| Crystal | Space group | Case | Theory | Remark | Calculated band gap [eV] | experimental value |
|---|---|---|---|---|---|---|
| monoclinic InAlGa2As2Bi2 | Pm | - | HSE06 | doubtful: the step to a band edge, which was taken from another method's bands, may not hold here | 0.00 | - |
| Na3HF2 | C2/m | -0.8% uniaxial strain along [100] | HSE06@PBE | - | 5.35 | - |
| ilmenite ZnSnO3 | - | - | HSE06 | - | 2.96 | band gap 3.7 eV (powder, optical absorption) |
| chalcopyrite CuInSe2 | I-42d | +1.5% shear strain between [100] and [001] | r2SCAN | doubtful: the gap is so narrow that the bands may be crossed or inverted | 0.03 | unstrained CuInSe2 (chalcopyrite, I-42d): band gap 1.05 eV |
| rhombohedral ZnCdSn2O6 | R3 | at 10 GPa | PBE0@PBE | - | 3.95 | - |
| monoclinic Ru2GeSi | P21 | - | HSEsol | - | 0.66 | RuSi0.5Ge0.5 (alloy, P213): band gap 0.2 eV (electrical transport) |
| rocksalt CaS | Fm-3m | - | r2SCAN | - | 2.82 | band gap 4.43 eV |
| orthorhombic HfZrSi2 | Pmc21 | +1.2% shear strain between [001] and [010] | r2SCAN | - | 0.00 | - |
| tetragonal SnMgO2 | P4mm | - | LDA | - | 1.40 | - |
| TaWMo2Si8 | Pmmm | -0.75% biaxial strain in the (100) plane | PBEsol | - | 0.00 | - |
| hexagonal Ti3Mo3SiGe2 | P-62m | on the lattice of Ti3Co3SiGe2 | PBE | - | 0.00 | - |
| vacancy-ordered double perovskite K2SnCl6 | Fm-3m | - | PBE0@PBE | - | 4.54 | - |
| tetragonal PbTiO3 | P4mm | - | GW (G0W0 from PBE) | doubtful: the step to a band edge, which was taken from another method's bands, may not hold here | 3.83 | - |
| rutile-type CaBr2 | P42/mnm | - | LDA (VWN) | - | 4.20 | - |
| monoclinic In2Sb2Se3Te3 | Cm | - | r2SCAN+rVV10 | - | 0.34 | - |
| triclinic Ga8SnGeO16 | P-1 | -2% biaxial strain in the (010) plane | HSE06@PBE | - | 4.15 | - |
| monoclinic Pt4GeSi3 | Pm | -2.4% biaxial strain in the (100) plane | r2SCAN | - | 0.00 | - |
| monoclinic SnPbCd2Zn4Te8 | Pm | -2.4% biaxial strain in the (010) plane | PBE+D3(BJ) | - | 0.94 | - |
| orthorhombic ScTaO4 | Pnc2 | - | HSE06+D3(BJ) | - | 5.23 | - |
| FeS | - | sheet, -1.5% uniaxial strain in its plane, at right angles to a shortest lattice vector | LDA | - | 0.00 | - |
| monoclinic GeSi3 | Cm | -2% uniaxial strain along [001] | PBE0 | - | 1.58 | - |
| Mg7ZnO8 | P2/m | at 1.5 GPa | PBE | - | 3.68 | - |
| tetragonal BaAl2HfO6 | P4/mmm | at 5 GPa | PBEsol | - | 2.10 | - |
| MoIrGe2 | P21 | -1.6% biaxial strain in the (001) plane | PBE | - | 0.00 | - |